Simulation summary

1. CdPbCs2Br6 [P4/mmm]: r2SCAN meta-GGA m_e* 0.32 mₑ
2. alpha-boron [R-3m], +1.5% [1-100] uniaxial strain, lateral dimensions fixed: CHGNet 0.3.0 (machine-learned potential) lowest ω_opt(Γ) (< 0 if imaginary) 231.4 cm^-1
3. Cr3B4 [Immm], (100) biaxial strain, ε = +4.5%: PET-MAD-S 1.6 (machine-learned potential) volume per atom 8.4 Å3/atom; vs measured: unstrained Cr3B4 (Immm): volume 8.20 Å³/atom (diffraction)
4. Al3P2As [P3m1], biaxially strained by +2.4% in the (0001) plane, cell otherwise fixed: SevenNet-0 (machine-learned potential) E_strain 14.64 meV/atom, average in-plane stress (σ_xx + σ_yy)/2 (tensile > 0) 4.334 GPa
5. Sn2CdO3 [C2/m], uniaxial strain ∥ [010]: +1.2%: r2SCAN+D3(BJ)-ATM m_e* 0.48 mₑ
6. TiTa3O8 [P2/m]: MACE-MPA-0 (machine-learned potential) volume per atom 11.7 Å3/atom
7. Sn2GeSi2 [Imm2], +1.2% uniaxial strain along [100]: r2SCAN meta-GGA volume per atom 26.3 Å3/atom
8. Al2B2As3P [P-6m2]: PBE+D3(BJ) ρ 4.042 g/cm3, nearest-neighbor distance averaged over all atoms 2.199 Å, a-axis length 3.381 Å, cell length c 13.75 Å, average of the 3 shortest interatomic distances from the As site 2.281 Å
9. Pt3TeSe5 [P3m1], (0001) biaxial strain, ε = +3%: PBE+D3(BJ) relative change in the (0001) interplanar spacing -3.680 %
10. YAgO2 [P63/mmc]: PET-OMAD-S (machine-learned potential) volume per atom 16.1 Å3/atom
11. PtTaSe4 [C2/c], uniaxial strain ∥ [010]: +1.5%: rev-vdW-DF2 DOS near E_F (about ±0.4 eV) 0.501 states/eV per atom
12. rock-salt cadmium sulfide: PBE0 theoretical lowest direct band-gap energy E_dir 3.157 eV; vs measured: CdS (P63mc): band gap 2.42 eV
13. lanthanum yttrium oxide [P3m1]: mBJ (remark: doubtful) m_e* 5.22 mₑ
14. CrNbCN [R3m]: PET-OMat-S (machine-learned potential) compression modulus 257 GPa
15. cubic boron nitride, at 1.5 GPa: r2SCAN meta-GGA theoretical lowest direct band-gap energy E_dir 9.606 eV; vs measured: BN (hexagonal (layered), P63/mmc): smallest direct gap 6.42 eV (film, 300 K, photocurrent excitation spectroscopy)
16. titanium orthosilicate [Cmmm], (001) biaxial strain, ε = -1%: MACE-MPA-0+D3(BJ) (machine-learned potential) E_strain 2.622 meV/atom, average in-plane stress (σ_xx + σ_yy)/2 (tensile > 0) -4.694 GPa